Simulation summary

1. Sr2CaWO6 in I4/m: r2SCAN ΔEf -3.04 eV atom⁻¹
2. NaTiMoO4 in P2/m: r2SCAN+U cell volume per atom 12.9 A^3/atom
3. AlTaO4 in I41md: r2SCAN theoretical density 7.30 g/cc, E_hull (compound itself excluded from the hull) 42 meV per atom, cohesive energy 6.99 eV atom⁻¹ [experimental value: AlTaO4 (alumotantite, Pbcn): density = 7.47 g/cm³]
4. Ne2MoS2 in P3m1, start: HSE06: G₀W₀@HSE06 min. Eg^dir (G0W0, HSE06 start) 2.50 eV, Eg^dir − Eg (HSE06+G0W0) 0.00 eV
5. ScCr2N3 in P-3m1: r2SCAN+rVV10 ΔEf -1.37 eV atom⁻¹
6. Ba2MgReO6 in Fm-3m, species: CO2, start: crystal: PBE energy release (−ΔE) on reactive uptake of CO2 1.52 eV per molecule, first-step CO2 uptake by mass 11.9 %
7. KSrCo2O4 in I-4: r2SCAN+U magnetic moment per atom 0.12 μ_B/atom
8. Pb(OH)2 in Pna21: HSE06 computed energy gap 3.70 eV
9. Cu2FeO4 in Fd-3m: r2SCAN magnetic moment per atom 0.29 μ_B/atom
10. MnScO3 in P21/c: r2SCAN+U cell volume per atom 10.5 A^3/atom
11. LiAlSi4O10 petalite: r2SCAN cell volume per atom 13.4 A^3/atom [experimental value: volume = 13.25 Å³/atom (diffraction)]
12. K2Nb2F11 in I4/mmm: r2SCAN cell volume per atom 17.8 A^3/atom